First-principles data

We ran r²SCAN on orthorhombic SrRe2N4 (Cmm2, no. 35) and found that its formation enthalpy is -0.68 eV/atom.
When monoclinic NaNiFeO3 (P21/m, no. 11) is calculated with r²SCAN, the formation enthalpy is -1.55 eV/atom.
We ran r²SCAN on tetragonal LaFeAsN (P4/nmm, no. 129) and found that its formation enthalpy is -0.75 eV/atom.
When monoclinic LiMnTiO4 (C2/c, no. 15) is calculated with r²SCAN+U, the formation enthalpy is -2.64 eV/atom.
We ran r²SCAN on Ti2VB4C (P3m1) and found that its formation enthalpy is -0.85 eV/atom.
When hexagonal BeB2 (P63mc, no. 186) is calculated with r²SCAN, the formation enthalpy is 0.14 eV/atom. Experimentally, BeB2 (phase not stated) has a formation enthalpy of -15.5 kcal/mol (298 K).
When orthorhombic YB2C2 (Pbam, no. 55) is calculated with PBE, the formation enthalpy is -0.43 eV/atom.
When monoclinic BaAs3 (C2/m, no. 12) is calculated with r²SCAN, the formation enthalpy is -0.78 eV/atom.
We ran r²SCAN on NiHfS2 (P3m1) (no spin) and found that its formation enthalpy is -1.32 eV/atom.
When TlLaHf2S6 (Pmc21) is calculated with r²SCAN+rVV10, the formation enthalpy is -1.78 eV/atom.
When AlAsO4 (P2/c) is calculated with r²SCAN, the formation enthalpy is -2.14 eV/atom. Experiment gives AlAsO4 (P3121) a formation enthalpy of -1431.1 kJ/mol (298.15 K).
We ran r²SCAN+rVV10 on rock-salt KH and found that its formation enthalpy is -0.31 eV/atom. Experiment gives it a formation enthalpy of -57.72 kJ/mol (298 K).
When MnSiO3 (R-3) is calculated with r²SCAN+U, the formation enthalpy is -2.60 eV/atom. When MnSiO3 (rhodonite, P-1) is measured, the formation enthalpy is -1320.9 kJ/mol (298.15 K).
We ran PBE on cubic perovskite TlMnCl3 and found that its formation enthalpy is -1.09 eV/atom.
When trigonal Na2TiO2 (P-3m1, no. 164) is calculated with r²SCAN, the formation enthalpy is -2.07 eV/atom.
We ran r²SCAN+rVV10 on rhombohedral PbCdF6 (R-3, no. 148) and found that its formation enthalpy is -2.27 eV/atom.
When monoclinic CoMn3S4 (Pm, no. 6) is calculated with r²SCAN, the formation enthalpy is -0.95 eV/atom.
When hexagonal Ag2SnTe2 (P63/mmc, no. 194) is calculated with r²SCAN+rVV10, the formation enthalpy is -0.13 eV/atom.
When monoclinic MgCoMnF6 (C2/m, no. 12) is calculated with r²SCAN+U, the formation enthalpy is -3.05 eV/atom.
We ran r²SCAN on K4LiAlO4 (I222) and found that its formation enthalpy is -2.00 eV/atom.
We ran r²SCAN on B33 ZrNi (Cmcm) and found that its formation enthalpy is -0.46 eV/atom. Measurements on it find a formation enthalpy of -101 kJ/mol (298 K, direct synthesis calorimetry).
When monoclinic CsGaTe3 (P21/c, no. 14) is calculated with r²SCAN+rVV10, the formation enthalpy is -0.71 eV/atom.
We ran r²SCAN on trigonal LiSc3Al2 (P-3m1, no. 164) and found that its formation enthalpy is -0.33 eV/atom.
We ran r²SCAN+U on trigonal CsBi2Fe2O7 (P312, no. 149) and found that its formation enthalpy is -1.44 eV/atom.
We ran r²SCAN on tetragonal SrMoN2 (P4/nmm, no. 129) and found that its formation enthalpy is -0.71 eV/atom.
When orthorhombic Cs2Se (Fdd2, no. 43) is calculated with rev-vdW-DF2, the formation enthalpy is -1.06 eV/atom.
When cubic NaBC4N4 (Fd-3m, no. 227) is calculated with r²SCAN, the formation enthalpy is 0.01 eV/atom.
When monoclinic MnFe2InO4(OH)4 (P21, no. 4) is calculated with r²SCAN, the formation enthalpy is -1.52 eV/atom.
When Ru3Sn (Pm-3n) (no spin) is calculated with r²SCAN, the formation enthalpy is 0.42 eV/atom.
When hexagonal MoN2 (P63/mmc, no. 194) is calculated with PBE, the formation enthalpy is -0.30 eV/atom.
We ran r²SCAN+U on triclinic MnSO4 (P-1, no. 2) and found that its formation enthalpy is -1.83 eV/atom. Measurements on MnSO4 (Cmcm) find a formation enthalpy of -254.6 kcal/mol (298 K, evaluated from literature data).
We ran r²SCAN on monoclinic NaLuS2 (C2/m, no. 12) and found that its formation enthalpy is -2.07 eV/atom.